{"formula": "CaGaAlSiN4", "sg": "P3_1", "xc": "r²SCAN", "modulus of elasticity in shear [GPa]": 121, "elastic modulus (E) [GPa]": 297}
{"formula": "Co2Zn", "sg": "P2_1/m", "xc": "r²SCAN", "modulus of elasticity in shear [GPa]": 63, "elastic modulus (E) [GPa]": 168}
{"formula": "ScMnCo2", "sg": "Fm-3m", "xc": "r²SCAN", "modulus of elasticity in shear [GPa]": 72, "elastic modulus (E) [GPa]": 186}
{"formula": "PtGaSi", "sg": "F-43m", "xc": "r²SCAN", "modulus of elasticity in shear [GPa]": 22, "elastic modulus (E) [GPa]": 62}
{"formula": "LiFeVO4", "sg": "Pnma", "xc": "r2SCAN+U", "modulus of elasticity in shear [GPa]": 27, "elastic modulus (E) [GPa]": 72}
{"formula": "NaCu2Ta4O12", "sg": "P-4m2", "xc": "r²SCAN", "modulus of elasticity in shear [GPa]": 97, "elastic modulus (E) [GPa]": 250}
{"formula": "RuB2", "sg": "R-3m", "xc": "r²SCAN", "modulus of elasticity in shear [GPa]": 191, "elastic modulus (E) [GPa]": 475, "measured": "RuB2 (Pmmn): Young's modulus 366 GPa (polycrystal, nanoindentation)"}
{"formula": "Cd5In6Al4S20", "sg": "I-4", "xc": "r2SCAN+rVV10", "modulus of elasticity in shear [GPa]": 20, "elastic modulus (E) [GPa]": 50}
{"formula": "Hf5O9S", "sg": "P21/c", "xc": "r²SCAN", "modulus of elasticity in shear [GPa]": 92, "elastic modulus (E) [GPa]": 238}
{"formula": "smithsonite (ZnCO3)", "sg": "R-3c", "xc": "r²SCAN", "modulus of elasticity in shear [GPa]": 58, "elastic modulus (E) [GPa]": 153}
{"formula": "Al2SnSi2O8", "sg": "P-3", "xc": "r²SCAN", "modulus of elasticity in shear [GPa]": 40, "elastic modulus (E) [GPa]": 106}
{"formula": "AlSiTe", "sg": "R-3m", "xc": "r²SCAN", "modulus of elasticity in shear [GPa]": 17, "elastic modulus (E) [GPa]": 41}
{"formula": "LiCdSiO3(OH)", "sg": "P2_1", "xc": "r2SCAN+D4", "modulus of elasticity in shear [GPa]": 20, "elastic modulus (E) [GPa]": 55}
{"formula": "YNi48Rh15", "sg": "P-6m2", "xc": "r²SCAN", "modulus of elasticity in shear [GPa]": 63, "elastic modulus (E) [GPa]": 173}
{"formula": "EuY7Si7O24(PO4)", "sg": "P1", "xc": "r²SCAN", "modulus of elasticity in shear [GPa]": 57, "elastic modulus (E) [GPa]": 144}
{"formula": "Zr2O3", "sg": "P-3m1", "xc": "r²SCAN", "modulus of elasticity in shear [GPa]": 89, "elastic modulus (E) [GPa]": 237}